DFT results

Measurements on TeO2 (P41212) find a volume of 14.66 Å³/atom (diffraction). α-TeO₂ [P4₁2₁2, tetragonal] was studied in MACE-MPA-0 (machine-learned potential), where its volume per atom equals 16.1 Å^3/atom.

Hf_Ta in Ni₅Ta [Cmmm, orthorhombic] (1 in 6) was studied in DFT (PBEsol), where its average DOS within approximately ±0.4 eV of the Fermi level equals 0.933 states/eV per atom.

A neutral Ru vacancy in VRu4Ge3 [I4/mmm] (32-atom cell, from the pure elements) was studied in PET-OMat-S (machine-learned potential), where its defect formation enthalpy ΔHf equals 0.94 eV.

RuSc₂GeSi [C2/m, monoclinic] was studied in PET-OMat-S (machine-learned potential) (remark: without LO-TO splitting), where its highest-frequency Γ mode without LO–TO splitting equals 414 cm⁻¹.